Sc2InSi2 (P4/mbm) by r²SCAN → bulk modulus B 94 GPa
lonsdaleite Ge, substitutional Cu, 1 in 48 by r2SCAN+rVV10+SOC (remark: doubtful: it includes the strain energy of another functional's geometry) → substitutional energy 1.51 eV
Ti2Fe2IrRhAl2 (P-4m2) by HSE06 → theoretical largest spacing between adjacent energy levels near the Fermi level 1.300 eV, theoretical HOMO-LUMO gap 1.300 eV
HfTiAsP (P-3m1), Pb incorporated on the As sublattice, 1 in 8 by r²SCAN → near-Fermi-level density of states (DOS, window half-width ≈ 0.4 eV) 0.376 states/eV per atom
Ba3Sc2WO9 (P-3m1), neutral Sc interstitial, 30-atom cell by r2SCAN+rVV10 → theoretical largest spacing between adjacent energy levels near the Fermi level 2.275 eV, theoretical HOMO-LUMO gap 0.000 eV
GaAl2P3 (P63mc), As incorporated on the P sublattice (next to 4 Al), 1 in 18 by r²SCAN → cell parameter a 3.862 Å, c-axis length 19.08 Å, doped-site bond distance d_avg, averaged over the 4 nearest neighbours 2.432 Å, volume change per atom 0.625 %
orthorhombic CaSnO3, (100) slab, 5.7 Å film by HSE06 → ionization energy 6.64 eV [expt.: CaSnO3 (Pnma): ionisation energy = 8.207 eV (film, 17 nm, in situ UPS)]
KNaNb2O6 (P4/mmm) by r²SCAN → energy relative to the composition-weighted average of KNbO3 and NaNbO3 in their Pm-3m forms 1.515 meV atom⁻¹
Cd3Hg2STe4 (R3m), (11-20) surface, 9.0 Å film by r²SCAN → electron affinity 4.04 eV
K2AuAgO4 (Pm), Hg substituting for Ag, 1 in 4 by PBEsol (remark: doubtful: two programs disagree under PBEsol) → substitutional energy 0.23 eV
ScPdGa (P-6m2) by PBEsol → bulk modulus B 113 GPa
Fr2TaCl6 (Fm-3m), Br incorporated on the Cl sublattice, 1 in 24 by r²SCAN → cell parameter a 10.57 Å, avg. dopant–NN distance 2.578 Å, volume change per atom 0.705 %
Hf3PtCu2Zn3 (P-62m), (10-10) slab, 11.8 Å film by r2SCAN+SOC → near-Fermi-level density of states (DOS, window half-width ≈ 0.2 eV) 0.786 states/eV per atom
Cd4Hg2Se3Te3 (P3m1), Au incorporated on the Hg sublattice (next to 1 Se and 3 Te), 1 in 6 by HSE06 (remark: doubtful) → total magnetic moment per cell 0.000 Bohr magnetons, maximum site-projected spin moment 0.000 Bohr magnetons
Mg2Mo3O8 (P63mc) by AM05+U (remark: doubtful: a label or description may not fit the structure that was computed) → theoretical largest spacing between adjacent energy levels near the Fermi level 1.388 eV, theoretical HOMO-LUMO gap 1.388 eV
La3PS2 (C2/m) by PET-MAD-S 1.6 (machine-learned potential) → formation energy -2.29 eV atom⁻¹
PtPb2 (I4/mcm), (100) surface, 10.5 Å film by PBEsol → E_vac − EF 3.82 eV
TbB2, (11-20)-oriented film, about 8 Å thick, with Sc for the outermost Tb by PBEsol → E_vac − EF 3.67 eV
MgV2O2F8 (C2/m), atomically thin sheet, 1 layer by r2SCAN+rVV10 → energy of cleavage 0.16 J/m²
Ca4N2BrI (R-3m) by PET-MAD-S 1.6 (machine-learned potential) → VRH shear modulus G 39.10 GPa, Young's modulus (Voigt–Reuss–Hill average) 94.95 GPa, stiffness matrix element C11 120.7 GPa, stiffness matrix element C12 35.32 GPa, stiffness matrix element C13 21.38 GPa, stiffness matrix element C33 104.1 GPa
L12 Ni3Ge, Ga incorporated on the Ge sublattice, 1 in 8 by PBEsol → near-Fermi-level density of states (DOS, window half-width ≈ 0.4 eV) 0.761 states/eV per atom
PuReB2 (Pnma), neutral Re-site vacancy, 32-atom cell by PBEsol → near-Fermi-level density of states (DOS, window half-width ≈ 0.4 eV) 1.337 states/eV per atom, electron spin polarization in an energy window around EF 0.70 %, total magnetic moment per cell 0.210 Bohr magnetons, maximum site-projected spin moment 4.219 Bohr magnetons
ZrPdAs (P63/mmc), Zn incorporated on the Pd sublattice, 1 in 12 by MACE-MPA-0 (machine-learned potential) → substitutional energy 1.05 eV
CaYSeS (R3m), neutral Ca on the Y site, 28-atom cell, from the pure elements by PET-OMat-S (machine-learned potential) → defect formation enthalpy ΔHf -0.37 eV